Simulation summary

crystal & symmetry & system & functional & remark & work function φ [eV] & measured \\
\hline
boron monophosphide & - & sulfur at the phosphorus position in a sheet, 1/16 substitution & PBEsol+D3(BJ) & - & 4.1 & - \\
TlGaSeTe & R3m & freestanding sheet, 2 layers thick & PBE+D3 & doubtful & 4.8 & - \\
WPtNi intermetallic & Imm2 & (100) slab, 5.4 Å slab & PBEsol & - & 5.0 & - \\
rhombohedral graphite (carbon) & - & freestanding sheet, 2 layers thick & r²SCAN & doubtful & 4.3 & C (graphene, P63/mmc): work function 4.6 eV (monolayer) \\
elemental silver & - & (111)-oriented slab, thickness of about 12 Å, with substitution of the outermost Ag by Al & PBEsol & - & 4.3 & - \\
BiSbSe2Te & - & Cl substituting for Te in a sheet, 1 in 7 & r²SCAN+D3(BJ)-ATM & - & 4.7 & - \\
TaWTe$_{4}$ (tantalum tungsten telluride) & Cm & freestanding sheet, 2 layers thick & PBE+D3(BJ) & - & 4.9 & - \\
thorium dodecaboride & Fm-3m & (001) slab, 3.8 Å slab & PBEsol & - & 5.0 & - \\
Hf$_{2}$TiC$_{3}$ (hafnium titanium carbide) & Immm & (001) slab, 19.1 Å slab & PBEsol & - & 3.4 & - \\
NiCu$_{2}$ intermetallic & Immm & (010) slab, 9.0 Å slab & PBEsol & - & 4.7 & - \\
orthorhombic TaNi$_{3}$ & - & (100) slab, 8.5 Å slab & r²SCAN & - & 4.9 & - \\
1T-tantalum(IV) selenide & - & freestanding sheet, 2 layers thick & PBE+D3(BJ) & - & 4.8 & TaSe2 (P63/mmc): work function 5.5 eV (film, 4 layers, in-situ ultraviolet photoemission) \\
europium digermanide & P6/mmm & (11-20) slab, 6.6 Å slab & PBE & - & 3.8 & - \\
manganese(II) telluride & P6$_{3}$/mmc & (11-20) slab, 6.2 Å slab & HSEsol & not the ground state; doubtful: this k-mesh is coarse for a metal & 4.6 & MnTe (P63mc): work function 4.2 eV (film, UPS) \\
Sr$_{2}$CoH$_{6}$ (strontium cobalt hydride) & Fm-3m & (111) slab, 17.2 Å slab & PBEsol & - & 1.2 & - \\
Cu & Fm-3m & (001) surface, 10.7 Å film & revPBE & - & 4.4 & work function 4.6 eV (single crystal, (001) face) \\